Simulation summary

crystal & space group & system & theory & result & lab value \\
\hline
tetragonal MgPt$_5$Sb & P4/mmm & - & DFT-r2SCAN & crystallographic density D$_x$ 15.70 g cm⁻³; energy relative to the most stable decomposition products -20 meV per atom; E$_{coh}$ 5.20 eV/atom; electronic DOS g(E$_F$) 0.43 per eV per atom & - \\
Zr2CuGa3 & Cm & - & DFT-r2SCAN & K$_0$ 128 GPa & - \\
cubic Sr$_6$MnO$_8$ & Fm-3m & - & DFT-HSE06 & calculated smallest direct band-gap energy E$_g$,dir 3.39 eV & - \\
rhombohedral Y$_4$Cd$_3$In & R-3m & - & r2SCAN+rVV10 & crystallographic density D$_x$ 6.50 g cm⁻³; energy relative to the most stable decomposition products 0 meV per atom; E$_{coh}$ 3.47 eV/atom; electronic DOS g(E$_F$) 0.85 per eV per atom & - \\
monoclinic Sc$_4$Mg & C2/m & - & r2SCAN+rVV10 & calculated band-gap energy 0.00 eV & - \\
cubic ZrFe$_4$Al & F-43m & (111) surface plane & DFT-r2SCAN & meta-GGA (r2SCAN) adsorption energy for *H -0.90 eV; meta-GGA (r2SCAN) adsorption energy for *S -2.66 eV; r²SCAN adsorption energy difference ΔE_H* − ΔE_S* 1.77 eV & - \\
CdPd3O4 & Pm-3n & - & DFT-r2SCAN & E$_f$ -0.76 eV/atom & - \\
tetragonal CdAu$_2$F$_8$ & P4/mcc & - & DFT-r2SCAN & modulus of elasticity in shear 20 GPa; Young's modulus E 47 GPa & - \\
monoclinic KCd$_{11}$(CN$_2$)$_{12}$ & C2/m & - & B3LYP & crystallographic density D$_x$ 4.32 g cm⁻³; energy relative to the most stable decomposition products 120 meV per atom & - \\
monoclinic ZrO$_2$ & - & - & QSGW & smallest direct gap from quasiparticle self-consistent GW 6.71 eV & smallest direct gap = 5.3 eV (monoclinic, electron energy loss spectroscopy) \\
rhombohedral Li$_4$SrP$_2$ & R-3m & - & the study of doping limits (r2SCAN+rVV10, against HSE06's band edges) & E$_{CBM}$ − E$_{pin}$ for n-type doping -0.62 eV; VBM-referenced Fermi energy at the hole-doping limit -0.30 eV; lower of the n-type and p-type doping limits -0.62 eV & - \\
BeGeAsP & Cc & Pd on Ge's site & the study of a defect (r2SCAN, against HSE06's band edges) & energy of formation of the defect with the Fermi energy at the gap centre, in the growth limit that favours it 2.12 eV & - \\